crystal & symmetry & theory & remark & ΔH$_f$ [eV per atom] & lab value \\
\hline
CsCl-type HoRh & - & PBE & - & -0.88 & formation enthalpy = -174 kJ/mol, or -0.904 eV/atom (298 K, high temperature calorimetry) \\
Li2B4O7 & I41cd & RPBE & it relaxed far from the starting structure & -2.30 & formation enthalpy = -804 kcal/mol, or -2.68 eV/atom (298 K) \\
defect chalcopyrite ZnGa$_2$S$_4$ & - & BEEF-vdW & - & -0.76 & - \\
Cd1 Ce1 Cs1 Se3 & Cmcm, No. 63 & r2SCAN+D4 & - & -1.62 & - \\
Ga1 Pd2 & Pnma, No. 62 & r2SCAN+D3 & - & -0.66 & formation enthalpy = -193.2 kJ/mol (powder, direct synthesis calorimetry) \\
Ni1 S5 Ta2 & Cmcm, No. 63 & OFR2 & - & -1.00 & - \\
Cl2 Cr1 & Pnnm, No. 58 & BEEF-vdW, with its ensemble's spread & - & -1.18 & formation enthalpy = -395.4 kJ/mol (orthorhombic, 298 K) \\
paraelectric CsH$_2$PO$_4$ & - & r2SCAN+D4 & - & -1.98 & formation enthalpy = -374 kcal/mol (298 K) \\